DFT results

Within DFT (r2SCAN), Al2FeMn (P4/mmm, tetragonal) (+2% isotropic strain within the (100) plane) is found to have an atomic volume of 13 A^3/atom.
WMoRu5Rh (Amm2) was studied in DFT (PBEsol), where its atomic volume equals 14 A^3/atom.
O4Ra3Sr (Cmmm, orthorhombic) was studied in DFT (PBEsol), where its atomic volume equals 21 A^3/atom.
zinc-blende SiGe (F-43m) (+1.2% uniaxial strain along [001]) was studied in MS2, where its atomic volume equals 22 A^3/atom.
BeCd3S3Te (R3m, rhombohedral) was studied in DFT (r2SCAN), where its atomic volume equals 24 A^3/atom.
AlCuTa (I4mm, tetragonal) was studied in MS1, where its atomic volume equals 14 A^3/atom.
Within SevenNet-0 (machine-learned potential), NZr (P-62m, hexagonal) is found to have an atomic volume of 13 A^3/atom. As measured, NZr (Fm-3m) has a volume of 11.99 Å³/atom (diffraction).
CuInY (P63/mmc, hexagonal) was studied in hybrid DFT (HSE06), where its atomic volume equals 22 A^3/atom.